Computed values

When MgCu2SiSSe3 in Cm, No. 8 is calculated with r²SCAN, the lowest zone-center optical phonon frequency (negative if imaginary) is 65.34 cm⁻¹, the average high-frequency dielectric constant is 6.887 and the orientationally averaged refractive index in the long-wavelength limit is 2.624.

We ran r²SCAN on SrInAlTe2Se2 in Pnc2, No. 30 and found that its average electron effective mass is 0.26 mₑ.

When Hf2NbN3 in Immm, No. 71 is calculated with HSE06, the DOS within ~0.2 eV of E_F is 0.248 states/eV per atom.

We ran PBEsol on PtRh in R-3m, No. 166 and found that its average volume per atom is 14.3 A^3/atom.

We ran HSE06 on MnNi5P in P4/mmm, No. 123 and found that its calculated VBM–CBM gap is 0.00 eV.

We ran PBEsol on K2BaSrI6 in R3, No. 146 ((0001)-plane biaxial strain: -1.5%) (remark: without LO-TO splitting) and found that its highest Γ-point phonon frequency is 123 cm⁻¹.

We ran PBEsol on HgTlInSnBr4 in Cm, No. 8 and found that its formation energy is -0.73 eV/atom.

We ran MACE-MPA-0 (machine-learned potential) on LiLa2TaS4O2 in P1, No. 1 and found that its formation energy is -2.19 eV/atom.

We ran PBEsol+DMFT on Ta3MoSi2 in Fmm2, No. 42 and found that its largest local d moment surviving at long times in the paramagnet is 0.140 Bohr magnetons, its maximum instantaneous local moment of a d shell is 1.757 Bohr magnetons and its QP mass enhancement is 1.041.

We ran PBEsol on InSbTe2 in P4/mmm, No. 123 and found that its compression modulus is 52 GPa.

We ran HSE06 on MnAu in P4/mmm, No. 123 and found that its magnetic moment is 0.00 μB per atom.

We ran r²SCAN on SrNi2Si2 in I4/mmm, No. 139 ((001)-plane biaxial strain: -1.2%) (remark: without LO-TO splitting) and found that its highest Γ-point phonon frequency is 364 cm⁻¹.

When TaNb2N3 in P31m, No. 157 is calculated with PET-OMAD-S (machine-learned potential), the average volume per atom is 12.8 A^3/atom.

We ran PET-OMat-S (machine-learned potential) on Co3CdN in Pm-3m, No. 221 and found that its average volume per atom is 11.4 A^3/atom. In experiments on it, the volume is 11.34 Å³/atom (diffraction).

When Pb4SnSTe4 in R-3m (+2% biaxial strain in the (10-10) plane) is calculated with PET-OMAD-S (machine-learned potential), the average volume per atom is 31.8 A^3/atom.

When SrGeBr6 in Fm-3m, No. 225 is calculated with r²SCAN, the formation energy is -1.15 eV/atom.